Simulation summary

Within r²SCAN, Ba4RhIn [C2/c, No. 15] is found to have a states at the Fermi level of 0.50 per eV per atom. YNi4Pt [Cmmm, No. 65] was studied in r²SCAN, where its absorption of a small sphere in water (400 to 700 nm) equals 15 μm²/μm³ and its absorption of a small sphere in water (700 to 1350 nm) equals 4.1 μm²/μm³. V2Fe3Ge [P63/mmc, No. 194] was studied in r²SCAN, where its reflectance (450 nm) equals 52 %, its reflectance (550 nm) equals 54 %, its reflectance (633 nm) equals 54 % and its reflectance (650 nm) equals 55 %. Within r²SCAN, Sr2Ag2Zn15 [R-3m, No. 166] is found to have a plasma frequency of 4.93 eV, a rms Fermi velocity of 6.87 ×10⁵ m/s, a resistivity times mean free path of 15.1 ×10⁻¹⁶ Ω m², a lowest plasma frequency of 4.35 eV, a highest plasma frequency of 5.92 eV and a resistivity times mean free path along best axis of 11.1 ×10⁻¹⁶ Ω m². Within r2SCAN+rVV10, Tb(NO3)3 [P21/c, No. 14] is found to have a hole density of states mass of 12 m_e, an effective density of valence states at 300 K of 1e+21 per cm³ and a distance to the next valence band of 0.00 eV. Within r2SCAN+rVV10, Bi2CrSe4 [C2/m, No. 12] is found to have a magnetisation of 0.26 T and a spin polarisation at Fermi level of 100 %. CaYAuTe3 [Cmcm, No. 63] was studied in r2SCAN+rVV10, where its mean Bader basin volume (Ca) equals 15.3 Å³, its mean Bader basin volume (Y) equals 16.1 Å³, its mean Bader basin volume (Au) equals 25.7 Å³ and its mean Bader basin volume (Te) equals 38.6 Å³. Within r²SCAN, TiCuAu [I4mm] is found to have a formation energy of -0.32 eV per atom. MgZr3Ru2 [P4/mmm] was studied in r²SCAN, where its elastic constant (C11) equals 263 GPa, its elastic constant (C12) equals 78.4 GPa, its elastic constant (C13) equals 86.7 GPa, its elastic constant (C33) equals 143 GPa, its elastic constant (C44) equals 65.0 GPa and its elastic constant (C66) equals 65.0 GPa. La3Pt8In [R3m] was studied in r²SCAN, where its mean interband ε2 from 800 to 2500 nm equals 34. TiVGeN [P-3m1, No. 164] was studied in r²SCAN, where its quadrupole coupling size (V) equals 0.413 MHz, its highest NQR line (V) equals 0.089 MHz, its field gradient Vzz (Ge) equals -18.9 ×10²¹ V/m², its field gradient's asymmetry (Ge) equals 0.00, its quadrupole coupling size (Ge) equals 89.6 MHz and its highest NQR line (Ge) equals 14.9 MHz. Cr5Ta3N4 [P4mm, No. 99] was studied in r²SCAN, where its net magnetic moment equals 0.13 μB per atom. Within r2SCAN+U, vanadium(III) metaphosphate [P212121, No. 19] is found to have a hole mass (along c) of 26 m_e. Pd3CuAl [Cmcm, No. 63] was studied in r²SCAN, where its quadrupole coupling size (Al) equals 0.905 MHz and its highest NQR line (Al) equals 0.270 MHz. In experiments on Sr2WO5 (Pna21), the band gap is 4.0 eV (powder, UV-vis diffuse reflectance). Within HSE06, Sr2WO5 [Cmcm, No. 63] is found to have a calculated band gap of 4.33 eV. Within r²SCAN, Nb2Mn5AlB2 [P4/mbm, No. 127] is found to have a resistivity times mean free path along worst axis of 41.3 ×10⁻¹⁶ Ω m² and a spin polarisation of current of 40 %. La2Ru2In [C2/c, No. 15] was studied in r²SCAN, where its states at the Fermi level equals 0.42 per eV per atom. B2 PrCd was studied in r²SCAN, where its bulk modulus equals 51 GPa. Within r2SCAN+U, VSb3(PO4)6 [R3, No. 146] is found to have a bulk modulus of 71 GPa. La2CoPdO6 [P21/c, No. 14] was studied in r2SCAN+U, where its formation energy equals -2.44 eV per atom. Within r2SCAN shifted to the HSE06 gap, BiGaAl2O6 [C2/c, No. 15] is found to have a refractive index at 589 nm (at 10° from a) of 1.94, a refractive index at 589 nm (along b) of 1.99 and a refractive index at 589 nm (at 16° from c) of 2.03. Within r²SCAN, CaMg2Al2N4 [Cm, No. 8] is found to have a distance to the next valence band of 0.35 eV. Ba2Pd4GaSb3 [P-4m2, No. 115] was studied in r²SCAN, where its absorption of a small sphere in water (400 to 700 nm) equals 29 μm²/μm³ and its absorption of a small sphere in water (700 to 1350 nm) equals 7.3 μm²/μm³. Within r²SCAN, Mn3S4 [P-1, No. 2] is found to have a calculated band gap of 0.14 eV.